Compound & Symmetry & System & Method & Remark & Result & observed \\
\hline
Ni4Cu5In3 & P3m1 & - & r²SCAN & - & V/N 13 Å³/atom & - \\
monoclinic palladium nickel germanide (Pd5NiGe4) & Pm & - & GGA-PBEsol & - & crystal density 9.656 g/cm³; mean distance to the closest neighbouring atom 2.436 Å; a 6.608 Å; lattice parameter b 3.137 Å; lattice constant c 7.312 Å; conventional-cell β 90.92 degrees & - \\
tetragonal In-Sn compound InSn2 & I4/mmm & - & DFT-LDA & - & V/N 26 Å³/atom & - \\
monoclinic AcLaTl2Te3Se & C2/m & (001) biaxial strain, ε = -1% & PBE0 & - & calculated bandgap 2.4 eV & - \\
spinel Sc2CdS4 & - & - & DFT-LDA & - & V/N 21 Å³/atom & - \\
cubic beryllium osmium germanide (Be4OsGe) & F-43m & in the unit cell of Be4FeGe & optPBE-vdW & - & calculated bandgap 0.0 eV & - \\
tetragonal Pt3Ni3GeSi2 & I-4m2 & under 6 GPa & MS-PBEl & - & V/N 14 Å³/atom & - \\
rhombohedral zirconium titanium molybdenum nitride (ZrTi2MoN4) & R3m & (0001) biaxial strain, ε = -1.5% & PET-MAD-S 1.6 (machine-learned potential) & - & V/N 10 Å³/atom & - \\
Rh6ZnPt & Cmmm & - & GGA-PBEsol & - & density of states N(E) averaged over approximately E_F ± 0.2 eV 1.061 states/eV per atom; G_VRH 135.6 GPa; Young's modulus (Voigt–Reuss–Hill average) 348.6 GPa; Poisson's ratio (Hill) 0.285; isotropic aggregate V_P 5.812 km/s; polycrystalline transverse sound velocity 3.187 km/s & - \\
orthorhombic cobalt germanide (Co3Ge) & Cmcm & non-spin-polarized & r²SCAN & - & V/N 11 Å³/atom & - \\
monoclinic C2H5Cl & P21/c & under 1 GPa & HSE06+D3(BJ) & without LO-TO splitting & maximum zone-center phonon frequency (no LO-TO splitting) 3201 cm⁻¹ & - \\
trigonal VMo2Si3C6 & P3m1 & uniaxial [1-100] strain of +1% & r²SCAN & - & average lateral strain -0.255 % & - \\
tetragonal potassium iron fluoride (K2FeF5) & P4/mmm & - & B1WC & - & magnetization M 0.0 μB per atom & - \\
tetragonal Ca-Y-Pt compound Ca3YPt4 & I4/mmm & - & HSE & without LO-TO splitting & maximum zone-center phonon frequency (no LO-TO splitting) 253 cm⁻¹ & - \\
thiogallate-type cadmium aluminum selenide & - & (001) biaxial strain, ε = +0.8% & GGA-PBEsol & - & electron band mass 0.18 m_e & - \\
orthorhombic ordered CdS0.5Te0.5 & Amm2 & - & rev-vdW-DF2 & - & density of states N(E) averaged over approximately E_F ± 0.2 eV 0.259 states/eV per atom; mean carrier speed at the Fermi energy 5.493 10⁵ m/s & - \\
cubic La-Ni-Cu compound La2NiCu & Fm-3m & - & SevenNet-0 (machine-learned potential) & - & V/N 23 Å³/atom & - \\
1T-palladium diselenide & - & uniaxial [0001] strain of -1.2% & r²SCAN & - & average lateral strain 0.209 % & - \\
triclinic C10H6Te2 & P-1 & (001) biaxial strain, ε = -1.2% & HSE06+D3 & - & d_max from H to its first coordination shell 1.084 Å & - \\
Mn3Ni2 & P4/mmm & - & r²SCAN & doubtful: it relaxed to a cell whose proportions differ from the given one's by over 8% & ΔH_f -0.2 eV atom⁻¹ & - \\
vacancy-ordered double perovskite rubidium hexabromopalladate & Fm-3m & - & HSE06+D3(BJ) & - & calculated direct band gap 1.365 eV & - \\
NaAgBaMnV2O8 & P3m1 & - & PET-OMat-S (machine-learned potential) & without LO-TO splitting & maximum zone-center phonon frequency (no LO-TO splitting) 861 cm⁻¹ & - \\
tetragonal Ta-Ga compound Ta2Ga & I4/mmm & in the unit cell of Ta2Cd & r²SCAN & - & mean distance to the closest neighbouring atom 2.882 Å; average nearest-neighbor distance at the 14-coordinate Ga site 3.110 Å & - \\
tetragonal magnesium cadmium zinc telluride (MgCdZn2Te4) & I-4m2 & - & TASK & - & density of states N(E) averaged over approximately E_F ± 0.2 eV 0.299 states/eV per atom & - \\
Ag2GeS3 & Cc & +3% biaxial strain in the (001) plane & MN15 & - & calculated bandgap 3.1 eV & unstrained Ag2GeS3 (Cmc21): band gap 2.04 eV (powder, UV-vis diffuse reflectance) \\
monoclinic lead magnesium selenide (PbMg5Se6) & C2/m & - & r²SCAN & - & V/N 22 Å³/atom & - \\
orthorhombic La-Pd compound LaPd & Cmcm & - & HSE & - & V/N 26 Å³/atom & - \\
cubic Ir-Sn compound IrSn2 & Fm-3m & (110) biaxial strain, ε = -0.75% & MS1 & - & V/N 21 Å³/atom & unstrained IrSn2 (Fm-3m): volume 21.22 Å³/atom (diffraction) \\
rhombohedral mercury zinc telluride (Hg3Zn4Te7) & R3m & - & HSE & - & calculated direct band gap 0.755 eV & - \\
CsCl-type MnPd & - & - & GGA-PBEsol & not the ground state; doubtful & mean carrier speed at the Fermi energy 4.860 10⁵ m/s & - \\
cubic Ta-Ni-Ga compound TaNiGa & F-43m & - & GGA-PBEsol & doubtful: the gap is so narrow that the bands may be inverted & electron band mass 0.22 m_e & - \\
tetragonal Au-Zn compound Au5Zn3 & P4/mmm & - & MACE-MPA-0 (machine-learned potential) & - & ΔH_f -0.2 eV atom⁻¹ & - \\